ZrSe3 in P21/m / r2SCAN+rVV10 / cell length a: 5.439 Å / b-axis lattice constant: 3.763 Å / lattice parameter c: 9.497 Å; vs observed: a = 5.411, b = 3.749, c = 9.44 Å (on the paper's own axes)
CaS$_2$O$_6$, Na-on-Ca substitution in a sheet, 1 of 4 replaced / LDA / WF: 8.0 eV
BiSBr in P2$_1$/m, #11, nanosheet, 3L / HSE06+D3 / valence band maximum below the vacuum level: 7.0 eV
CoFe2Se4 in C2/m, (010) surface, 3.5 Å film / BEEF-vdW (remark: doubtful) / net magnetization: 0.4 μB per atom
Ca2MgPAs in Cmc21, (110) surface, 12.2 Å film / r2SCAN+rVV10 / valence band maximum below the vacuum level: 3.2 eV
Ir$_3$CuZn$_4$ in I4/mmm, #139, (100)-oriented surface, d$_{slab}$ = 4.2 Å / r2SCAN / specific surface energy: 1.8 J m⁻²
Si$_2$GeC$_2$ in Cm, #8 / LDA / mean density of states in a window of roughly ±0.4 eV centred on E$_F$: 0.088 states/eV per atom / Ge$_3$C$_2$–Si$_3$C$_2$ mixing energy (Imm2 endmembers as reference): -42.16 meV atom⁻¹
CaMn2NAs in Cmcm, neutral Ca vacancy, 30-atom cell / r2SCAN+rVV10 (remark: doubtful: the moment doesn't fit the electron count, so bands are partly filled on this k-mesh) / net μ$_{spin}$ per cell: 0.760 μB / maximum local spin moment: 3.285 μB
Ga$_{13}$Si$_2$Al$_5$B$_5$As$_{25}$ in Cm, #8, pair arrangement: intermediate / mBEEF (remark: doubtful: it includes the strain energy of another functional's geometry) / defect pairing energy (negative when pairing is favourable): 0.286 eV
Ag$_3$PO$_4$ in R3c, #161 / HSE06 (remark: doubtful) / formation enthalpy: -1.2 eV per atom; vs observed: Ag3PO4 (cubic, P-43n): formation enthalpy = -990 kJ/mol (298 K)
Mo$_6$BiSe$_8$ in R$\bar{3}$, #148, W-on-Mo substitution, 1 of 12 replaced / r2SCAN+rVV10 / ΔE$_{sub}$: 0.6 eV
MnAg3S4 in I-42m, (100) surface, 14.0 Å film / HSE12s / net magnetization: 0.2 μB per atom
La$_2$Ti$_2$SiO$_9$ in C2/m, #12, Sn-on-Ti substitution (site 1 of 2), 1 of 4 replaced / SCAN+rVV10 / theoretical largest energy gap near the Fermi level: 3.528 eV / theoretical occupied-unoccupied gap: 3.528 eV
Ag$_2$HPS$_4$ in P1, #1 / r2SCAN+D3(BJ) (remark: doubtful: it includes the strain energy of another functional's geometry) / formation enthalpy: -0.3 eV per atom
Ti$_5$Ru$_4$Pd in P4/mmm, #123 / HSE06 (remark: doubtful: it includes the strain energy of another functional's geometry) / formation enthalpy: -0.9 eV per atom
t-HfO$_2$, W-on-Hf substitution, with 6.25% tungsten / r2SCAN+rVV10 (remark: doubtful) / theoretical largest energy gap near the Fermi level: 2.619 eV; vs observed: undoped HfO2 (amorphous): band gap = 5.7 eV (electron energy loss spectroscopy)
HfP$_2$O$_6$ClF in P3m1, #156 / rev-vdW-DF2 / formation enthalpy: -2.7 eV per atom
V3Zn3Al in P63/m, (0001) surface, 10.9 Å film / r2SCAN / specific surface energy: 1.8 J m⁻²
Al$_2$AsSb in Cm, #8 / rev-vdW-DF2 / mean density of states in a window of roughly ±0.4 eV centred on E$_F$: 0.327 states/eV per atom
YMnC2 in P63/mmc, neutral Mn vacancy, 32-atom cell / r2SCAN / mean outward relaxation of the nearest neighbours around the defect: 0.055 Å / greatest distance moved by any host atom: 0.076 Å
CsRb$_2$IrO$_4$ in I$\bar{4}$m2, #119 / HSE06 / theoretical occupied-unoccupied gap: 1.613 eV / maximum local spin moment: 0.805 μB
In$_5$GaP$_3$As$_3$ in Cm, #8, neutral vacant As site (site 2 of 3), 36-atom simulation cell, with respect to the elemental phases / HSE06 (remark: doubtful: it includes the strain energy of another functional's geometry) / E$_{form}$: 3.3 eV
InBiS in C2/m, #12, nanosheet, 5L / optB88-vdW / valence band maximum below the vacuum level: 5.0 eV
VB$_2$ in P$\bar{3}$m1, #164, Te-on-B substitution, 1 of 36 replaced / PET-MAD-S 1.6 (machine-learned potential) / ΔE$_{sub}$: 11.3 eV